Computed values

Compound, Space group, System, experimental value, Functional, Calculated band gap [eV]
AlAu6Mg, "Fm-3m, #225", -, -, HSE06 hybrid DFT, 0.00
aluminum orthoniobate (AlNbO4), "Cmmm, #65", +2% biaxial (100) strain at constant perpendicular cell length, -, HSE06 hybrid DFT, 3.15
FH2K2Na, "Cm, #8", +2.4% biaxial (001) strain at constant perpendicular cell length, -, HSE06 hybrid DFT, 4.24
wurtzite beryllium monoxide, -, -, band gap = 10.6 eV (wurtzite), r2SCAN0, 10.84
CdI4Li2, "Cmmm, #65", -, -, r2SCAN meta-GGA, 2.64
CN3Zr4, "Amm2, #38", -, -, r2SCAN+SOC, 0.00
F3K2Rb, "Immm, #71", -, -, DFT-LDA, 5.23
MgAl2O4 spinel, Fd-3m, -, -, HISS, 8.37
Cd5Hg3S5Se3, "P3m1, #156", in the unit cell of Hg3Zn5S5Se3, -, HSE06 hybrid DFT, 1.02
δ′-niobium(III) nitride, -, -, "NbN (δ, cubic, Fm-3m): band gap = 0 eV (a metal, no gap)", r2SCAN+SOC, 0.00
Pt2S2SeTe, "Pm, #6", "[010], [100] shear strain component = +1.5%", -, HSE06+D3(BJ), 0.00
CdSiN2, I-42d, at 6 GPa, -, HSE06 hybrid DFT, 3.26
CaGa2N2P2Si, "Fmm2, #42", -, -, HSE06 hybrid DFT, 0.44
Ge7Si, "P3m1, #156", -, -, MS2, 0.42
Cl6Fr2LiTl3, "Amm2, #38", -, -, HSE06 hybrid DFT, 3.87
Ge2PbSi2, "R3m, #160", -, -, r2SCAN+rVV10, 0.00